gamma-titanium monoaluminide by hybrid DFT (HSE06) -> C33 193.1 GPa, C44 125.3 GPa, Poisson's ratio (Hill) 0.219, longitudinal wave speed cL in a polycrystal 7.787 km/s, speed of sound (shear waves, polycrystal) 4.672 km/s, Debye temperature ΘD from the average sound velocity 610.4 K [experiment: TiAl (γ, P4/mmm): Poisson's ratio 0.238]
wurtzite zinc monosulfide by WC -> C33 141.8 GPa, C44 29.33 GPa, Poisson's ratio (Hill) 0.304, longitudinal wave speed cL in a polycrystal 5.338 km/s, speed of sound (shear waves, polycrystal) 2.832 km/s, Debye temperature ΘD from the average sound velocity 348.6 K [experiment: C33 138 GPa (single crystal, ultrasonic), C44 28.6 GPa, Poisson's ratio 0.31 (single crystal); ZnS (F-43m): transverse speed of sound 2.78 km/s (from the shear modulus and density), Debye temperature 339 K (calorimetric, low-temperature heat capacity); ZnS (sphalerite, F-43m): longitudinal speed of sound 5.36 km/s]
Na2NiCuAs2 (P-6m2) by hybrid DFT (HSE06) -> C33 38.91 GPa, C44 16.16 GPa, Poisson's ratio (Hill) 0.325, longitudinal wave speed cL in a polycrystal 4.046 km/s, speed of sound (shear waves, polycrystal) 2.058 km/s, Debye temperature ΘD from the average sound velocity 253.2 K
YInAl2 (P4/mmm, No. 123) by DFT-PBEsol -> C33 139.6 GPa, C44 50.89 GPa, Poisson's ratio (Hill) 0.224, longitudinal wave speed cL in a polycrystal 5.175 km/s, speed of sound (shear waves, polycrystal) 3.088 km/s, Debye temperature ΘD from the average sound velocity 372.3 K